Computed values

| compound | symmetry | system | method | remark | result | measured |
|---|---|---|---|---|---|---|
| Si3GeSn2 | Imm2 | - | SevenNet-0 (machine-learned potential) | - | ΔHf 0.11 eV atom⁻¹ | - |
| CdHg2Zn2Te5 | Imm2 | +2.25% uniaxial strain along [100] | Stillinger-Weber (force field) | - | wavenumber of the lowest-lying optical phonon at the Brillouin zone centre (negative if imaginary) 32.94 1/cm | - |
| HfZr3N4 | C2/m | +0.8% [010] uniaxial strain | LDA (VWN) | - | electronic DOS in a window of about ±0.2 eV centered on the Fermi energy 0.316 states/eV per atom | - |
| PbSrZr2O6 | Fm-3m | - | MACE-MPA-0 (machine-learned potential) | - | ΔHf -2.95 eV atom⁻¹ | - |
| WMoO6 | Fm-3m | +1% [111] uniaxial strain | LDA | doubtful: the gap is so narrow that the bands may be crossed or inverted | computed min. direct gap 0.117 eV | - |
| ReAl | P4/mmm | same cell size and shape as MnAl | GGA-PBE | - | electronic DOS in a window of about ±0.2 eV centered on the Fermi energy 1.006 states/eV per atom; mean Fermi velocity ⟨vF⟩ 6.063 10⁵ m/s; elastic tensor component C11 288.9 GPa; elastic tensor component C12 376.6 GPa; elastic tensor component C13 374.1 GPa; elastic tensor component C44 181.1 GPa | - |
| PtCu | P-6m2 | - | GGA-PBEsol | doubtful: it includes the strain energy of another functional's geometry | ΔHf -0.11 eV atom⁻¹ | - |
| InScMn2O6 | P-3m1 | -3.6% biaxial strain in the (0001) plane | GGA-PBEsol | - | computed electronic band gap 0.00 eV | - |
| Ta3WC4 | R-3m | 5 GPa | PET-OMAD-S (machine-learned potential) | - | V/N 10.6 Å3/atom | - |
| cadmoselite (CdSe) | - | -0.8% biaxial strain parallel to (0001) | PET-MAD-S 1.6 (machine-learned potential) | - | V/N 28.6 Å3/atom | unstrained CdSe (P63mc): volume 28.05 Å³/atom (diffraction) |
| GeSi3 | P3m1 | - | GFN1-xTB (tight binding) | - | wavenumber of the lowest-lying optical phonon at the Brillouin zone centre (negative if imaginary) 76.71 1/cm | - |
| Ba3WO6 | R-3 | +1.6% biaxial strain in the (0001) plane | GGA-PBEsol | doubtful | direction-averaged hole mass mh (harmonic mean) 4.135 mₑ | - |